First-principles data

GGA-PBEsol run on InGaAl4P6 in C222, -0.75% uniaxial strain along [010] finished: lattice constant a = 5.552 Å, lattice constant b = 16.41 Å, lattice constant c = 5.552 Å, density = 3.139 g/cm³, mean distance to the nearest neighbour = 2.376 Å, shortest distance from In to its first shell of neighbours = 2.513 Å
GGA-PBEsol run on ScZnAlO4 in R3m, -3% biaxial strain in the (0001) plane finished: lattice constant a = 3.122 Å, lattice constant c = 25.91 Å, density = 4.587 g/cm³, mean distance to the nearest neighbour = 1.912 Å, shortest distance from O to its first shell of neighbours = 1.802 Å, longest distance from O to its first shell of neighbours = 2.101 Å
GGA-PBEsol run on Fe5Co3 in Im-3m, +3% biaxial strain in the (111) plane finished: lattice constant a = 5.688 Å, density = 8.241 g/cm³, mean distance to the nearest neighbour = 2.388 Å, shortest distance from Fe to its first shell of neighbours = 2.388 Å, longest distance from Fe to its first shell of neighbours = 2.487 Å, strain normal to the (111) plane = -1.579 %
GGA-PBEsol run on Ba3ZrTi2Se9 in P4mm finished: lattice constant a = 5.066 Å, lattice constant c = 15.22 Å, density = 5.565 g/cm³, mean distance to the nearest neighbour = 2.687 Å, shortest distance from Zr to its first shell of neighbours = 2.509 Å, longest distance from Zr to its first shell of neighbours = 2.771 Å
rev-vdW-DF2 run on NbWTe4 in P-6m2 finished: lattice constant a = 3.614 Å, lattice constant c = 13.93 Å, density = 8.300 g/cm³, mean distance to the nearest neighbour = 2.776 Å, shortest distance from W to its first shell of neighbours = 2.754 Å, longest distance from W to its first shell of neighbours = 2.754 Å
GGA-PBE run on sodium carbonate (Na2CO3) in C2/m, +3% biaxial strain in the (010) plane finished: lattice constant a = 9.228 Å, lattice constant b = 5.259 Å, lattice constant c = 6.328 Å, density = 2.345 g/cm³, mean distance to the nearest neighbour = 1.697 Å, shortest distance from C to its first shell of neighbours = 1.301 Å [experiment: Na2CO3 (C2/m): a = 8.905, b = 5.237, c = 6.045 Å (on the paper's own axes); unstrained Na2CO3 (C2/m): density = 2.5 g/cm³ (powder, 298 K, approximate value)]
GGA-PBE run on La5YO9 in P3m1, +1.5% biaxial strain in the (11-20) plane finished: lattice constant a = 3.933 Å, lattice constant c = 18.70 Å, density = 6.245 g/cm³, mean distance to the nearest neighbour = 2.403 Å, shortest distance from Y to its first shell of neighbours = 2.252 Å, longest distance from Y to its first shell of neighbours = 2.313 Å
GGA-PBEsol run on ordered Mn3Sn0.5Ge0.5C in P4/mmm, -3% biaxial strain in the (001) plane finished: lattice constant a = 3.679 Å, lattice constant c = 7.712 Å, density = 8.668 g/cm³, mean distance to the nearest neighbour = 2.011 Å, shortest distance from Mn to its first shell of neighbours = 1.842 Å, longest distance from Mn to its first shell of neighbours = 1.933 Å
GGA-PBEsol run on Hf2TaGeO8 in Pmm2, at 1.5 GPa finished: lattice constant a = 3.506 Å, lattice constant b = 3.510 Å, lattice constant c = 10.32 Å, density = 9.661 g/cm³, mean distance to the nearest neighbour = 2.004 Å, shortest distance from O to its first shell of neighbours = 1.938 Å
GGA-PBEsol run on A7 antimony finished: lattice constant a = 4.323 Å, lattice constant c = 11.04 Å, density = 6.787 g/cm³, mean distance to the nearest neighbour = 2.926 Å [experiment: a = 4.307, c = 11.273 Å (trigonal), density = 6.62 g/cm³ (A7)]
GGA-PBEsol run on Mg2CdO3 in Immm, +1.5% biaxial strain in the (001) plane finished: lattice constant a = 3.132 Å, lattice constant b = 4.514 Å, lattice constant c = 9.291 Å, density = 5.285 g/cm³, mean distance to the nearest neighbour = 2.129 Å, shortest distance from Cd to its first shell of neighbours = 2.257 Å
GGA-PBEsol run on scandium niobate (ScNbO4) in P-4m2, at 12 GPa finished: lattice constant a = 3.432 Å, lattice constant c = 5.009 Å, density = 5.681 g/cm³, mean distance to the nearest neighbour = 1.993 Å, mean distance from the Sc site to its 8 nearest neighbours = 2.168 Å
GGA-PBE run on EuSrO2 in P2/m, +1.2% uniaxial strain along [001] finished: lattice constant a = 6.284 Å, lattice constant b = 3.613 Å, lattice constant c = 8.988 Å, density = 6.630 g/cm³, mean distance to the nearest neighbour = 2.551 Å, shortest distance from O to its first shell of neighbours = 2.533 Å
GGA-PBE run on silica (SiO2) in P6_222, -0.75% uniaxial strain along [0001] finished: lattice constant a = 5.121 Å, lattice constant c = 5.543 Å, density = 2.377 g/cm³, mean distance to the nearest neighbour = 1.622 Å, shortest distance from Si to its first shell of neighbours = 1.622 Å, longest distance from Si to its first shell of neighbours = 1.622 Å [experiment: unstrained SiO2 (high-temperature quartz, P6222): a = 5, c = 5.46 Å (high-temperature phase, above 573 C); unstrained SiO2 (β-quartz, P6222): density = 2533 kg/m³ (high-temperature phase)]
GGA-PBEsol run on Sr3SiS in P3m1, at 1 GPa finished: lattice constant a = 4.784 Å, lattice constant c = 7.843 Å, density = 3.450 g/cm³, mean distance to the nearest neighbour = 3.010 Å, shortest distance from S to its first shell of neighbours = 3.021 Å, longest distance from S to its first shell of neighbours = 3.064 Å
r²SCAN run on LiCuO in C2/c, at 2.5 GPa finished: lattice constant a = 6.375 Å, lattice constant b = 6.962 Å, lattice constant c = 6.019 Å, density = 4.404 g/cm³, mean distance to the nearest neighbour = 1.843 Å